Simulation summary

MnFe2MgN in P4/mmm by HSE -> highest spin magnetic moment among all atomic sites 3.648 μB
copper metastannate in Pmma, no. 51 by HSE06+D3(BJ) -> highest spin magnetic moment among all atomic sites 0.777 μB
chromous bromide in P4$_{2}$/mnm, no. 136, (0 0 1) face, film 3.7 angstroms in thickness by r2SCAN+rVV10 -> highest spin magnetic moment among all atomic sites 3.688 μB
potassium chromite in C2/m, no. 12, Pt dopant on a Cr site (Pt$_\text{Cr}$), 1/8 substitution by TASK -> highest spin magnetic moment among all atomic sites 3.083 μB
AuSr$_{8}$As$_{5}$ in I-4, no. 82, La dopant on a Sr site (La$_\text{Sr}$) (site 2 of 2), 1/16 substitution by HSE (remark: doubtful: the result may have an error that comes from the set-up or the analysis) -> highest spin magnetic moment among all atomic sites 0.107 μB
Ta2WVS8 in P3m1, neutral S vacancy (site 5 of 8), 36-atom cell by r2SCAN+D3(BJ) -> highest spin magnetic moment among all atomic sites 1.077 μB
YNiO3 in R-3c by HSE12s -> highest spin magnetic moment among all atomic sites 1.360 μB; vs experiment: YNiO3 (monoclinic distorted perovskite, insulating state, P21/c): ordered moment = 0.7 μB (powder, for Ni)
neptunium(III) bromide in P6$_{3}$/m, no. 176, (0001) face, film 6.5 angstroms in thickness by PBEsol+SOC -> highest spin magnetic moment among all atomic sites 3.719 μB, maximum absolute local orbital moment 4.874 μB
SnIrMnTi in F-43m, no. 216, (1 1 0) face, film 4.4 angstroms in thickness by DFT-LDA (remark: doubtful) -> highest spin magnetic moment among all atomic sites 3.151 μB
Mg5NiO6 in C2/m by GGA-PBEsol -> highest spin magnetic moment among all atomic sites 1.523 μB
Be2Nd2SiO7 in P-421m by PBEsol+U+SOC -> highest spin magnetic moment among all atomic sites 2.792 μB, maximum absolute local orbital moment 2.002 μB
CrCsTe$_{2}$ in R-3m, no. 166, (11-20) face, film 6.2 angstroms in thickness by HSEsol -> highest spin magnetic moment among all atomic sites 3.708 μB